{"formula": "cubic SrTiO3", "sg": "Pm-3m", "observed": "a = 3.9 Å (cubic)", "xc": "revTPSS", "lattice constant a [Å]": 3.917}
{"formula": "cubic PrH2", "observed": "a = 5.515 Å", "xc": "r2SCAN", "lattice constant a [Å]": 5.557}
{"formula": "hcp Hf", "observed": "a = 3.197, c = 5.057 Å (alpha, close-packed hexagonal)", "xc": "BEEF-vdW", "lattice constant a [Å]": 3.202, "lattice constant c [Å]": 5.067}
{"formula": "W18O49", "sg": "P2/m", "observed": "a = 18.318, b = 3.783, c = 14.028 Å (diffraction structure refinement, on the paper's own axes)", "xc": "r2SCAN+U", "lattice constant a [Å]": 13.980, "lattice constant b [Å]": 3.787, "lattice constant c [Å]": 17.950, "cell angle β [degrees]": 110.14}
{"formula": "RbH2PO4", "sg": "I-42d", "observed": "a = 7.608, c = 7.298 Å (H2_2)", "xc": "r2SCAN", "lattice constant a [Å]": 7.566, "lattice constant c [Å]": 7.267}
{"formula": "Pd3Pb", "sg": "Pm-3m", "observed": "a = 4.02 Å (synthetic)", "xc": "BEEF-vdW", "lattice constant a [Å]": 4.156}
{"formula": "phenakite-type Li2BeF4", "observed": "a = 13.281, c = 8.888 Å (X-ray diffraction)", "xc": "BLYP", "lattice constant a [Å]": 13.519, "lattice constant c [Å]": 9.026}
{"formula": "L12 LaPd3", "observed": "a = 4.225 Å (diffraction)", "xc": "LDA", "lattice constant a [Å]": 4.110}
{"formula": "pyrochlore La2Hf2O7", "sg": "Fd-3m", "observed": "a = 10.77 Å (pyrochlore)", "xc": "RPBE", "lattice constant a [Å]": 10.916}
{"formula": "ilmenite NaBiO3", "observed": "a = 5.567, c = 15.989 Å (ilmenite, powder neutron diffraction)", "xc": "r2SCAN", "lattice constant a [Å]": 5.594, "lattice constant c [Å]": 15.945}
{"formula": "Tl2TeBr6", "sg": "P4/mnc", "observed": "a = 7.468 Å (X-ray powder diffraction)", "xc": "LAK", "lattice constant a [Å]": 7.482, "lattice constant c [Å]": 11.217}
{"formula": "Pt2Al3", "sg": "P-3m1", "observed": "a = 4.207, c = 5.173 Å (Ni2Al3 type, powder XRD with LaB6 standard)", "xc": "r2SCAN", "lattice constant a [Å]": 4.215, "lattice constant c [Å]": 5.194}
{"formula": "L21 Pd2TiIn", "observed": "a = 6.365 Å", "xc": "LDA", "lattice constant a [Å]": 6.299}
{"formula": "trigonal CsNO3", "observed": "a = 10.902, c = 7.74 Å (diffraction)", "xc": "r2SCAN", "lattice constant a [Å]": 10.886, "lattice constant c [Å]": 7.702}
{"formula": "orthorhombic PbHfO3", "sg": "Pbam", "observed": "a = 5.84, b = 11.706, c = 8.175 Å (diffraction, on the paper's own axes)", "xc": "vdW-DF3-opt2", "lattice constant a [Å]": 5.852, "lattice constant b [Å]": 11.744, "lattice constant c [Å]": 8.194}
{"formula": "C14 ZrAl2", "observed": "a = 5.282, c = 8.748 Å (Zn2Mg type)", "xc": "r2SCAN+D3", "lattice constant a [Å]": 5.256, "lattice constant c [Å]": 8.682}